crystal  symmetry  system  experimental value  functional  result
tetragonal Be<sub>6</sub>W<sub>5</sub>O<sub>20</sub>(O<sub>2</sub>)<sub>2</sub>  #81  -  -  r²SCAN  crystal density 3.09 g/cm³; crystal binding energy relative to isolated atoms 5.92 eV atom⁻¹
cubic BaSrTi<sub>2</sub>O<sub>6</sub> (BST50)  #225  (211) surface plane  -  r²SCAN  IP 6.36 eV
triclinic chromium molybdenum oxide (CrMoO<sub>6</sub>)  #2  -  -  r²SCAN+rVV10  bulk modulus B 47 GPa
Li3Zn2Be2Al3S10  P21  -  -  r²SCAN, without spin-orbit coupling, over all directions  m<sub>e</sub>* 0.43 m_0
CoZn  I41/amd  -  -  r²SCAN  bulk modulus B 146 GPa
triclinic NaGeSi<sub>2</sub>BO<sub>8</sub>  #2  -  -  HSE06  calculated energy band gap 6.37 eV
rhombohedral PbSnGe<sub>2</sub>Te<sub>4</sub>  #160  -  -  r²SCAN+rVV10  calculated smallest direct gap 0.79 eV
BiAsTe3  P21/m  -  -  HSE06  calculated energy band gap 0.88 eV
monoclinic indium tungsten oxide (In<sub>2</sub>W<sub>2</sub>O<sub>7</sub>)  #14  -  -  r²SCAN+U+rVV10  crystal density 7.17 g/cm³; formation energy ΔE<sub>cp</sub> relative to the most competing phases 158 meV per atom
AuBe7Si  P-3m1  -  -  r²SCAN  net spin moment 0.00 μ_B/atom
Heusler TmAu2In  Fm-3m  -  volume = 20.14 Å³/atom (diffraction)  r²SCAN  cell volume per atom 20.3 A^3/atom
L12 NbRu<sub>3</sub>  -  -  -  r²SCAN  G 134 GPa; tensile modulus 349 GPa
monoclinic scandium hafnium titanium carbide (Sc<sub>3</sub>Hf<sub>2</sub>TiC<sub>4</sub>)  #12  -  -  r²SCAN  crystal density 6.56 g/cm³; formation energy ΔE<sub>cp</sub> relative to the most competing phases 6 meV per atom; crystal binding energy relative to isolated atoms 6.81 eV atom⁻¹; N(E<sub>F</sub>) 0.31 per eV per atom
ZnCl2  P42/nmc  -  ZnCl2 (phase not stated): formation enthalpy = -416 kJ/mol (298 K)  r²SCAN  heat of formation -1.38 eV atom⁻¹
cubic ordered PtGa<sub>1.5</sub>Al<sub>0.5</sub>  #224  (111) surface plane, slab: large  -  r²SCAN  r²SCAN adsorption energy of C 4.22 eV; r²SCAN adsorption energy of CH<sub>3</sub> 0.34 eV; r2SCAN adsorption energy of C relative to that of CH<sub>3</sub> 3.88 eV
rhombohedral Ba<sub>2</sub>RhPd intermetallic  #166  -  -  r²SCAN  G 7 GPa; tensile modulus 18 GPa
hexagonal WN<sub>2</sub> (tungsten dinitride)  #187  -  -  HSE06  Heyd–Scuseria–Ernzerhof (HSE06) bulk modulus B 398 GPa; G<sub>HSE06</sub> 259 GPa; elastic modulus E at the HSE06 level 639 GPa
monoclinic sodium aluminum selenide (NaAlSe<sub>2</sub>)  #9  -  -  r²SCAN  G 15 GPa; tensile modulus 38 GPa
cubic Ac<sub>2</sub>O<sub>3</sub> (actinium oxide)  #206  -  -  HSE06  calculated smallest direct gap 4.10 eV
monoclinic La<sub>2</sub>Bi<sub>9</sub>SnO<sub>2</sub>Se<sub>7</sub>  #8  -  -  r²SCAN+rVV10  net spin moment 0.00 μ_B/atom
orthorhombic strontium lanthanum copper telluride (SrLaCuTe<sub>3</sub>)  #62  -  -  HSE06  calculated smallest direct gap 1.43 eV; calculated energy gap including spin-orbit interaction 1.20 eV
KLaZn2Sb2O  P4/nmm  (001) surface  -  r²SCAN+rVV10  E<sub>surf</sub> 0.20 J m-2
cubic Ir<sub>4</sub>Zn<sub>3</sub>Ga intermetallic  #229  -  -  r²SCAN  bulk modulus B 239 GPa
monoclinic nickel palladium boride (Ni<sub>7</sub>Pd<sub>2</sub>B<sub>8</sub>)  #12  (001) surface plane, slab: large  -  r²SCAN  r²SCAN adsorption energy of H -0.29 eV; r²SCAN adsorption energy of S -1.07 eV; E<sub>ads</sub>(H) − E<sub>ads</sub>(S) (r2SCAN) 0.78 eV
triclinic thallium hafnium tantalum oxide (TlHf<sub>9</sub>TaO<sub>21</sub>)  #2  -  -  r²SCAN  heat of formation -3.54 eV atom⁻¹
Ta3O2  P4/mmm  -  -  r²SCAN  G 124 GPa; tensile modulus 316 GPa
orthorhombic RhPt<sub>5</sub>Cu<sub>2</sub>Al<sub>2</sub> intermetallic  #38  (001) surface plane  -  r²SCAN  E<sub>surf</sub> 1.78 J m-2
tetragonal Ag<sub>8</sub>Cu<sub>8</sub>AuAl<sub>15</sub>S<sub>32</sub>  #81  -  -  r²SCANh  cell volume per atom 19.8 A^3/atom
rhombohedral Ta<sub>2</sub>BSe<sub>2</sub>  #166  -  -  r²SCAN+rVV10  crystal density 10.13 g/cm³; formation energy ΔE<sub>cp</sub> relative to the most competing phases 139 meV per atom; crystal binding energy relative to isolated atoms 6.46 eV atom⁻¹; N(E<sub>F</sub>) 0.46 per eV per atom
orthorhombic radium silver sulfide (Ra<sub>6</sub>AgS<sub>5</sub>)  #63  -  -  r²SCAN+rVV10  cell volume per atom 36.2 A^3/atom
Li3Ga3N4  I-42m  -  -  HSE06  calculated smallest direct gap 3.21 eV; calculated energy gap including spin-orbit interaction 3.21 eV; crystal density 4.79 g/cm³; formation energy ΔE<sub>cp</sub> relative to the most competing phases 155 meV per atom
orthorhombic calcium scandium oxide (Ca<sub>2</sub>Sc<sub>2</sub>O<sub>5</sub>)  #62  H<sub>i</sub>  -  derived from the study of a defect (r²SCAN, against HSE06's band edges), and from the study of self-trapping (r²SCAN, with the carrier's self-interaction removed)  energy change on substituting a proton for a hole -1.04 eV